Computed values

Within r2SCAN+D3, PrB6 (Pm-3m) is found to have a volume of 10 Å³/atom. Experiment gives it a volume of 10.00 Å³/atom (diffraction).
Within r²SCAN, tellurantimony (Sb2Te3) is found to have a lattice constant a of 4.307 Å and a lattice constant c of 32.456 Å. Experiment gives it a = 4.25, c = 30.4 Å (tetradymite type, hexagonal axes).
Within GGA-PBEsol, CsAg5Te3 (P42/mnm) is found to have an energy of formation of -0.3 eV/atom.
CdSb (Pbca) was studied in B3LYP, where its computed band gap equals 0.7 eV. Measurements on CdSb (Pbca) find a band gap of 0.46 eV (298 K).
Within vdW-DF2, spinel ZnFe2O4 (Fd-3m) is found to have a volume of 12 Å³/atom. Experiment gives it a volume of 10.74 Å³/atom (diffraction).
Within LAK, full-Heusler SnZrNi2 is found to have a volume of 16 Å³/atom. Experiment gives it a volume of 15.38 Å³/atom (diffraction).
PdSn2 (I41/acd) was studied in GGA-PBEsol, where its volume equals 21 Å³/atom. When it is measured, the volume is 21.37 Å³/atom (diffraction).
SrHfO3 (Pnma) was studied in r2SCAN+rVV10, where its energy of formation equals -3.7 eV/atom. In the lab, it shows a formation enthalpy of -426.26 kcal/mol (298 K).
AgCd2GaS4 (Pmn21) was studied in BEEF-vdW, where its lattice constant a equals 8.319 Å, its lattice constant b equals 7.036 Å and its lattice constant c equals 6.744 Å. Experimentally, it has a = 8.139, b = 6.939, c = 6.601 Å (293 K, diffraction, on the paper's own axes).
marcasite-type OsSb2 (r2SCAN-optimized structure) was studied in G0W0 from r2SCAN, plus r2SCAN's shift by spin-orbit coupling, where its computed least direct gap equals 1.05 eV.
Within LAK, B1 NaI is found to have a volume of 34 Å³/atom. In the lab, it shows a volume of 33.90 Å³/atom (diffraction).
zircon-type TbPO4 was studied in vdW-DF3-opt2, where its bulk modulus equals 150 GPa.
perovskite MnGdO3 was studied in BLYP (remark: in its own antiferromagnetic order), where its net moment equals 0.0 μB/atom.
Within HSE06+D3, Lu2O3 (Ia-3) is found to have an elastic constant C33 of 252 GPa, an elastic constant C44 of 85.2 GPa and an elastic constant C66 of 85.2 GPa.
Pd2Ga (Pnma) (on the r2SCAN structure) was studied in RPA, where its energy of formation equals -0.7 eV/atom. Experimentally, Pd2Ga (Pnma) has a formation enthalpy of -193 kJ/mol (give or take 0.021, by high-temperature direct synthesis calorimetry).
Within GGA-PBEsol, NaCl-type TmTe (4f in valence) is found to have a bulk modulus of 46 GPa. In the lab, it shows a bulk modulus of 46.5 GPa (298 K).
corundum-type V2O3 (R-3c) was studied in AM05, where its volume equals 9 Å³/atom. In the lab, it shows a volume of 9.86 Å³/atom (diffraction).
Within BEEF-vdW, Ni13Nd3B2 (P6/mmm) is found to have an energy of formation of -0.4 eV/atom.
Within rVV10, apatite Ca5P3O12F is found to have a computed least direct gap of 5.38 eV.
Eu3S4 (I-43d) was studied in r²SCAN, where its energy of formation equals -2.2 eV/atom.
CdI2-type VCl2 (P-3m1) was studied in r²SCAN (remark: in its own antiferromagnetic order), where its net moment equals 0.0 μB/atom.
CuSr2O2Br2 (I4/mmm) was studied in HSEsol, where its computed least direct gap equals 3.25 eV.
rhombohedral B4C was studied in r2SCAN+D4, where its longitudinal speed of sound equals 14.0 km/s, its transverse speed of sound equals 8.70 km/s and its Debye temperature equals 1465 K. When it is measured, the longitudinal speed of sound is 13.9 km/s (ceramic, density 2.51 g/cm3), the transverse speed of sound is 8.65 km/s (ceramic, hot pressed, 99.5% dense, ultrasonic) and the Debye temperature is 1300 K (rhombohedral).
Within PBE0, CuLaOS (P4/nmm) is found to have a volume of 17 Å³/atom. In the lab, it shows a volume of 17.00 Å³/atom (diffraction).
Within r2SCAN0, chalcopyrite CdGeP2 (I-42d) is found to have a lattice constant a of 5.737 Å and a lattice constant c of 10.764 Å. In experiments on it, a = 5.741, c = 10.775 Å.
Within GGA-PBEsol, CdI2-type GeI2 (P-3m1) is found to have a volume of 35 Å³/atom. In experiments on GeI2 (P-6m2), the volume is 32.94 Å³/atom (diffraction).
Within PET-OMat, harmonic, on a structure that the potential relaxed and DFT didn't, KCl is found to have a TO phonon at Γ of 125 cm⁻¹. In the lab, it shows a zone-centre TO phonon of 144 cm⁻¹ (298 K, infrared absorption).
alpha-NbBiO4 was studied in PBE+D3, where its lattice constant a equals 5.736 Å, its lattice constant b equals 11.675 Å and its lattice constant c equals 5.020 Å. In the lab, NbBiO4 (Pnna) shows a = 5.683, b = 11.717, c = 4.985 Å (diffraction, on the paper's own axes).
calcite CaCO3 (R-3c) was studied in HSEsol, where its elastic constant C33 equals 90.7 GPa, its elastic constant C44 equals 37.1 GPa and its elastic constant C66 equals 48.8 GPa. Experiment gives it a C33 of 85.3 GPa (calcite, single crystal), a C44 of 33.5 GPa (calcite) and a C66 of 43.7 GPa (calcite, single crystal).
Within r2SCAN+rVV10, Cs2AgBiCl6 double perovskite (Fm-3m) is found to have a volume of 31 Å³/atom. Experiment gives Cs2AgBiCl6 (Fm-3m) a volume of 31.43 Å³/atom (293 K, diffraction).
Within revPBE+D3, Bi4Pb7Se13 (C2/m) (remark: D3 may have made this false) is found to have a computed least direct gap of 0.51 eV. Measurements on it find a band gap of 0.29 eV (monoclinic).
Within LDA, perovskite ScNdO3 is found to have an electronic permittivity of 4.97.